Simulation summary

- rock salt MnSe: r²SCAN bulk modulus K 72 GPa
- Al2S3 (aluminum sulfide) (space group R-3c, #167): r²SCAN bulk modulus K 106 GPa
- Rb2NaSbSe2S2 (space group Fmm2, #42): r²SCAN+rVV10 low-frequency dielectric constant 7.1
- ordered Ba0.5Sr0.5MgZnP2 (space group P21/m, #11): HSE theoretical direct gap E_g^dir 1.49 eV
- Zn5CrSn5N12 (zinc chromium tin nitride) (space group Pc, #7), (031) facet, no spin: r²SCAN (remark: may be polar) surface formation energy 1.37 J/m^2
- Cu2S (copper sulfide) (space group P63/mmc, #194): HSE06+D3 density ρ 6.20 g cm⁻³, formation energy ΔE_cp relative to the most competing phases 112 meV per atom [observed: density = 5.8 g/cm³ (hexagonal chalcocite, pycnometric)]
- NaLiBaMgP2 (space group Pmc21, #26): at 0 K, r²SCAN largest component of the clamped Pockels tensor 3.08 pm/V, clamped (n³r)_max 58.6 pm/V, largest clamped electro-optic figure of merit n³r/ε with ε along the field 3.65 pm/V
- Nb2PdTe6 (space group C2/m): r²SCAN+rVV10 shear modulus of elasticity 17 GPa, Young's modulus (Y) 43 GPa
- YAlH6 (yttrium aluminum hydride) (space group R-3m, #166): r²SCAN+rVV10 formation energy -0.38 eV atom⁻¹
- VPt3 (space group P63/mmc): r²SCAN bulk modulus K 255 GPa
- HfTi4InGaC3 (space group R3m, #160), spin-orbit: if heavy: the Boltzmann equation for a metal (r²SCAN, scaled by Ziman's formula, with PBEsol's spin-orbit correction) phonon contribution to the resistivity at 77 K from Ziman's formula with the r2SCAN functional and any spin-orbit coupling (SOC) correction 1.88 μΩ-cm
- half-Heusler HfIrSb, temperature: 900, bands: hse06, carriers: holes, doping: 19: AMSET without the carriers' screening of phonons (r²SCAN's bands fitted to HSE06's, with spin-orbit coupling) thermoelectric power from AMSET for 10¹⁹ holes/cm³ at 900 K 454 μV K⁻¹, peak thermoelectric power factor (PF) for holes calculated with AMSET at 900 K 39.0 μW/(cm K²), maximum p-type power factor along the best axis at 900 K from AMSET 39.0 μW/(cm K²), best-to-worst-axis S²σ ratio at 900 K from AMSET, at the hole concentration that maximises the best-axis S²σ 1.0, dimensionless figure of merit at 900 K, optimized over hole concentration, for an assumed phonon thermal conductivity 1.44
- 3R-CuAlO2, temperature: 300, mass of: Cu, mass: 27.0: Boltzmann equation in r²SCAN, with Cu's mass set to 27 relative coherence contribution to the lattice thermal conductivity at 300 K (BTE, r2SCAN, one element's mass changed) 0.30 %, four-phonon scattering fraction for heat-carrying modes at 300 K from the Boltzmann transport equation with r2SCAN and an altered atomic mass for one element 8.2 %, phonon mean free path at 50% cumulative lattice thermal conductivity at 300 K (BTE, r2SCAN, one element's mass changed) 61.2 nm, κ_ph,a (300 K, r2SCAN BTE, modified mass for one atomic species) 58.93 W/m·K, κ_L along b at 300 K (r2SCAN, phonon BTE, modified mass for one element) 58.93 W/m·K, r²SCAN Boltzmann transport lattice thermal conductivity κ_lat along c at 300 K with an artificial mass for one element 83.93 W/m·K
- CaY2Te3 (calcium yttrium telluride) (space group Immm, #71): r²SCAN+rVV10 density ρ 5.60 g cm⁻³, formation energy ΔE_cp relative to the most competing phases 35 meV per atom, cohesive energy of the solid 4.71 eV atom⁻¹, total DOS at the Fermi energy 0.43 per eV per atom
- Ca2FeOsO6 (calcium iron osmium oxide) (space group P21/c, #14): r²SCANh theoretical electronic band gap 2.23 eV
- Ba7Ru8O24 (barium ruthenium oxide) (space group Pm-3m, #221): r²SCAN shear modulus of elasticity 105 GPa, Young's modulus (Y) 262 GPa
- Cs2TlP7 (cesium thallium phosphide) (space group Cc, #9), (111) facet: r²SCAN+rVV10 surface formation energy 0.27 J/m^2
- wurtzite AlAs (space group P63mc, #186): HSEsol atomic volume 22.6 Å3/atom [observed: AlAs (F-43m): volume = 22.67 Å³/atom (diffraction)]
- Mn2PdO6 (manganese palladium oxide) (space group Pnma, #62): r²SCAN+U bulk modulus K 118 GPa
- ScTi3N3 (space group Cm), (101) surface: r²SCAN surface formation energy 1.77 J/m^2
- AgMgBeAlTe4 (space group I-4, #82): DD-RSH-CAM with spin-orbit coupling theoretical lowest direct band-to-band transition energy minus band gap in DD-RSH-CAM 0.00 eV
- NiPS3 (space group C2/m, #12): r²SCAN+rVV10 atomic volume 18.5 Å3/atom
- Ti2NbGeC (space group Cmcm, #63): GGA-PBEsol bulk modulus K 187 GPa
- FeSb2 (iron antimonide) (space group Pnnm, #58): GGA-PBEsol net magnetic moment μ 0.00 Bohr magnetons per atom